Calculated properties

We ran r2SCAN-L on IO6SrTl (space group P312) and found that its calculated smallest direct gap is 1.857 eV.

We ran r2SCAN on CoH6RbZn (space group P312) and found that its elastic Debye temperature is 347.5 K.

We ran HSE06 on AlAs8GaIn6 (space group Amm2) and found that its calculated band gap is 0.76 eV.

When Ag5Sn4 (space group I4/mmm) is calculated with PET-OMAD-S (machine-learned potential), the volume is 20.3 Å³ per atom.

When PbVF6 (space group R-3) (on the lattice of PbMoF6) is calculated with PBEsol, the density of states within about 0.2 eV of the Fermi level is 0.943 states/eV per atom and the spin polarisation near the Fermi level is 100 %.

We ran HSE06+D3 on Cl4Sb4Se3Te (space group P3m1) (-2.4% (0001) biaxial strain) and found that its lattice constant a is 7.942 Å, its lattice constant c is 6.437 Å, its density is 4.691 g/cm³, its mean distance to the nearest neighbour is 2.681 Å, its shortest distance from Cl to its first shell of neighbours is 2.605 Å and its longest distance from Cl to its first shell of neighbours is 3.055 Å.

When CrCs2H6Li (space group P-3m1) (in the ferromagnetic phase) is calculated with LDA, the net moment is 0.30 μB per atom.

Experiment gives COS (F0_2, R3m) at ambient pressure a = 6.21, c = 5.87 Å (below 135 K). We ran HSE06+D3 on carbon oxysulfide (space group R3m) (at a pressure of 8 GPa) and found that its lattice constant a is 5.311 Å, its lattice constant c is 5.435 Å, its density is 2.254 g/cm³, its mean distance to the nearest neighbour is 1.285 Å, its shortest distance from S to its first shell of neighbours is 1.534 Å and its longest distance from S to its first shell of neighbours is 1.534 Å.

When W5Sn (space group Cmmm) is calculated with SOGGA, the calculated band gap is 0.00 eV.

We ran LDA on Ba4Pd (space group Pm-3m) (on the lattice of Ba4Ni) and found that its density of states within about 0.2 eV of the Fermi level is 0.853 states/eV per atom, its shear modulus (Hill average) is 10.75 GPa, its Young's modulus (Hill average) is 28.92 GPa, its elastic constant C11 is 48.27 GPa, its elastic constant C12 is 22.62 GPa and its elastic constant C44 is 9.55 GPa.

When Au6NbNi (space group P4/mmm) is calculated with PET-OMat-S (machine-learned potential), the bulk modulus is 148 GPa.

When Al2C2Ta (space group C2/m) (ordered C2/m structure) is calculated with HSE12s, the density of states within about 0.4 eV of the Fermi level is 0.242 states/eV per atom.

When O10P2TaV (space group P4mm) (at a pressure of 6 GPa) is calculated with PET-OMat-S (machine-learned potential), the volume is 11.4 Å³ per atom.

We ran HSE06 on Bi2CaLi2Na2 (space group R-3m) and found that its calculated band gap is 0.89 eV.

When Ru2MoAl7Co (space group Cm) is calculated with vdW-DF2, the energy of formation is -0.42 eV per atom.

We ran PBEsol on CoIr2Y2 (space group Immm) (at a pressure of 15 GPa) and found that its density of states within about 0.2 eV of the Fermi level is 0.976 states/eV per atom, its spin polarisation near the Fermi level is -44.17 % and its largest spin moment on one atom is 0.842 μB.

When LiPRu2 (space group Cmcm) is calculated with r2SCAN, the density of states within about 0.2 eV of the Fermi level is 0.354 states/eV per atom.

When TaIr2 (space group Cmcm) is calculated with BLYP, the density of states within about 0.2 eV of the Fermi level is 0.631 states/eV per atom.

When CoNiSi2 (space group P21) (+2.4% biaxial strain in the (010) plane) is calculated with PBEsol, the energy relative to the unstrained cell is 13.19 meV/atom and the mean in-plane stress, positive in tension is 8.083 GPa.

As measured, C12H12CrO6 (R3) at ambient pressure has a volume of 10.30 Å³/atom (293 K, diffraction). We ran HSE06+D3(BJ) on C12H12CrO6 (space group R3) (at 1.5 GPa) and found that its volume is 9.0 Å³ per atom.

We ran r2SCAN on rhombohedral LaGaO3 (space group R-3c) (+1.8% shear strain between [0001] and [1-100]) and found that its energy relative to the unstrained cell is 1.006 meV/atom and its shear stress is 1.482 GPa.

When BaCdPd2 (space group Pmmn) is calculated with PBEsol, the density of states within about 0.2 eV of the Fermi level is 0.391 states/eV per atom, the shear modulus (Hill average) is 18.72 GPa, the Young's modulus (Hill average) is 49.20 GPa, the Poisson's ratio (Hill average) is 0.314, the longitudinal speed of sound in a polycrystal is 2.977 km/s and the transverse speed of sound in a polycrystal is 1.549 km/s.

When Ge4Se2SnTe3 (space group R3m) is calculated with PBEsol, the energy of formation is -0.17 eV per atom.

We ran GAM on CoIn8Sc2 (space group P4/mmm) and found that its volume is 22.6 Å³ per atom.

When Co3NbRuTa (space group R3m) ((11-20)-plane biaxial strain: +2.4%, cell clamped out of plane) is calculated with PBEsol (remark: doubtful), the net moment is 0.20 μB per atom.

We ran LDA on Sc2Se4Sn (space group R-3m) and found that its mean electron mass is 1.17 electron masses.

We ran HSE06 on MnMo2 (space group I4/mmm) (remark: not the ground state) and found that its density of states within about 0.2 eV of the Fermi level is 0.575 states/eV per atom, its spin polarisation near the Fermi level is 1.00 % and its largest spin moment on one atom is 3.885 μB.

When Co2Pt (space group Cmcm) (-2.4% uniaxial strain along [100]) is calculated with PBEsol, the net moment is 1.28 μB per atom.

As measured, RbReO4 (I41/a) has a = 5.805, c = 13.17 Å (scheelite type) and a density of 4.99 g/cm³ (H0_4). When scheelite-type rubidium perrhenate is calculated with r2SCAN, the lattice constant a is 5.889 Å, the lattice constant c is 12.99 Å, the density is 4.947 g/cm³, the mean distance to the nearest neighbour is 1.927 Å, the shortest distance from Rb to its first shell of neighbours is 2.913 Å and the longest distance from Rb to its first shell of neighbours is 2.994 Å.

When SrAgAl3Ga3 (space group P4mm) (-1.5% biaxial strain in the (100) plane) is calculated with PET-OMAD-S (machine-learned potential), the volume is 19.6 Å³ per atom.

We ran MACE-MPA-0 (machine-learned potential) on AlC3Hf4 (space group P63/mmc) (-1% (11-20) biaxial strain) and found that its volume is 14.4 Å³ per atom.

When Ga2In5N8Sb (space group P3m1) is calculated with MACE-MPA-0 (machine-learned potential), the volume is 15.5 Å³ per atom.